{"compound": "Sc2AlC MAX phase", "method": "DFT (r2SCAN)", "theoretical bandgap [eV]": 0.00}
{"compound": "orthorhombic Mg3RhGa2", "space_group": "Immm", "method": "r2SCAN+SOC", "V/N [Å^3/atom]": 17.8}
{"compound": "BaZrSi2O7", "space_group": "C2", "method": "PBE0", "theoretical bandgap [eV]": 6.86}
{"compound": "Pb3Sn3S2Se4", "space_group": "P-3m1", "method": "LAK", "remark": "doubtful: the gap is so narrow that the bands may be inverted", "hole effective mass (harmonic mean over directions) [m_0]": 0.122}
{"compound": "cubic LiZnSn", "space_group": "F-43m", "method": "SCAN+rVV10", "density of states within about 0.2 eV of the Fermi energy [states/eV per atom]": 0.344, "⟨vF⟩ [10⁵ m/s]": 12.10}
{"compound": "MgCd2ZnS4", "space_group": "R3m", "method": "DFT-PBEsol", "bulk modulus [GPa]": 63}
{"compound": "hexagonal WTi4C5", "space_group": "P-6m2", "method": "AM05", "density of states within about 0.2 eV of the Fermi energy [states/eV per atom]": 0.424}
{"compound": "Cs2AcLaSe4", "space_group": "P2/m", "method": "DFT-PBEsol", "V/N [Å^3/atom]": 36.1}
{"compound": "monoclinic MgYCuAs2", "space_group": "Cm", "method": "MACE-MPA-0 (machine-learned potential)", "highest Γ-point phonon frequency of the simulation cell [cm^-1]": 290.5}
{"compound": "cubic CrMn2Ga", "space_group": "Fm-3m", "system": "-1.2% isotropic strain within the (001) plane", "method": "DFT (r2SCAN)", "remark": "doubtful: the run may have ended in a false, metastable or unconverged electronic or spin state", "density of states within about 0.2 eV of the Fermi energy [states/eV per atom]": 0.843, "⟨vF⟩ [10⁵ m/s]": 3.884, "spin polarization near EF [%]": -35.74, "highest spin magnetic moment among all atomic sites [μB]": 3.940, "energy relative to the unstrained structure [meV/atom]": -2.404, "average in-plane stress (σxx + σyy)/2 (tensile > 0) [GPa]": 1.264}
{"compound": "tetragonal Au2AgAl", "space_group": "P4/mmm", "method": "WC", "remark": "doubtful", "⟨vF⟩ [10⁵ m/s]": 9.707}
{"compound": "rhombohedral H4PbNCl3", "space_group": "R3", "method": "MS0", "formation enthalpy [eV per atom]": -0.82}
{"compound": "tetragonal AgAl3", "space_group": "P4/nmm", "method": "rev-vdW-DF2", "remark": "doubtful: the k-mesh, or the interpolation on it, may be too coarse", "density of states within about 0.2 eV of the Fermi energy [states/eV per atom]": 0.318}
{"compound": "monoclinic Li2TeIBr5", "space_group": "Cm", "system": "ε_[100] = -2%, uniaxial", "method": "HSE06+D3", "largest I–ligand distance in the first coordination shell [Å]": 3.040, "average transverse strain [%]": 0.468}
{"compound": "cubic MgAuPtAl", "space_group": "F-43m", "system": "in the unit cell of MgRhPtAl", "method": "r2SCAN+SOC", "density of states within about 0.2 eV of the Fermi energy [states/eV per atom]": 0.259, "⟨vF⟩ [10⁵ m/s]": 11.78}
{"compound": "HfZr5Rh4Cu2", "space_group": "I4mm", "method": "PET-MAD-S 1.6 (machine-learned potential)", "V/N [Å^3/atom]": 17.6}
{"compound": "tetragonal CdPbP2", "space_group": "I-42d", "method": "DFT-PBEsol", "theoretical bandgap [eV]": 0.00}
{"compound": "pyrite platinum pernitride", "system": "(001) plane strained biaxially by +2.4%, remaining dimensions unchanged", "method": "DFT (r2SCAN)", "mean nearest-neighbor separation [Å]": 1.641, "shortest N–neighbor distance in the first coordination shell [Å]": 1.416, "largest N–ligand distance in the first coordination shell [Å]": 1.416}
{"compound": "TiZrWN3", "space_group": "P-6", "system": "on the lattice of TiNbWN3", "method": "AM05", "density of states within about 0.2 eV of the Fermi energy [states/eV per atom]": 0.498}
{"compound": "monoclinic MgCd2Cl6", "space_group": "C2/m", "method": "rVV10", "average electron effective mass [m_0]": 0.38}
{"compound": "rhombohedral MoAg2", "space_group": "R-3m", "method": "EAM (force field)", "elastic tensor component C44 [GPa]": 24.78, "VRH Poisson's ratio": 0.358, "isotropic aggregate VP [km s⁻¹]": 3.915, "polycrystalline transverse sound velocity [km s⁻¹]": 1.841, "Debye temperature (elastic) [K]": 238.2}
{"compound": "orthorhombic WV3N4", "space_group": "Pmm2", "method": "DFT-PBEsol", "V/N [Å^3/atom]": 8.8}
{"compound": "orthorhombic Sn5Ge4Si", "space_group": "Imm2", "method": "DFT-PBEsol", "formation enthalpy [eV per atom]": 0.07}
{"compound": "cubic CaPd7", "space_group": "Fm-3m", "method": "hybrid DFT (HSE06)", "density of states within about 0.2 eV of the Fermi energy [states/eV per atom]": 0.989}
{"compound": "tetragonal BeCu2I4", "space_group": "I-42m", "method": "MACE-MPA-0 (machine-learned potential)", "formation enthalpy [eV per atom]": -0.47}
{"compound": "monoclinic Mg2BeHgZn2Te6", "space_group": "C2", "system": "+2.25% shear, axes [100] and [010]", "method": "PET-OMat-S (machine-learned potential)", "energy relative to the unstrained structure [meV/atom]": 1.171, "shear stress τ [GPa]": 0.535}
{"compound": "monoclinic germania", "space_group": "C2", "observed": "GeO2 (P42/mnm): static permittivity = 14.5 (single crystal, in the basal plane, infrared reflectance)", "method": "DFT-PBEsol", "static dielectric constant κ": 5.3}
{"compound": "monoclinic Sc2SbAsSe6", "space_group": "Pm", "method": "DFT-PBEsol", "remark": "doubtful", "static dielectric constant κ": 49.8}
{"compound": "monoclinic GeBiTe2Se", "space_group": "C2", "system": "+1% isotropic strain within the (001) plane", "method": "HSE06+D3(BJ)", "V/N [Å^3/atom]": 30.2}
{"compound": "orthorhombic TaNb3Ni2", "space_group": "Amm2", "system": "-0.8% isotropic strain within the (100) plane", "method": "DFT (r2SCAN)", "density of states within about 0.2 eV of the Fermi energy [states/eV per atom]": 0.798, "energy relative to the unstrained structure [meV/atom]": 1.056, "average in-plane stress (σxx + σyy)/2 (tensile > 0) [GPa]": -1.297}
{"compound": "orthorhombic Rb3ClBr2", "space_group": "Immm", "method": "r2SCAN+D3(BJ)-ATM", "static dielectric constant κ": 4.7}
{"compound": "cubic MgYIr4", "space_group": "F-43m", "method": "DFT (r2SCAN)", "density of states within about 0.2 eV of the Fermi energy [states/eV per atom]": 0.867}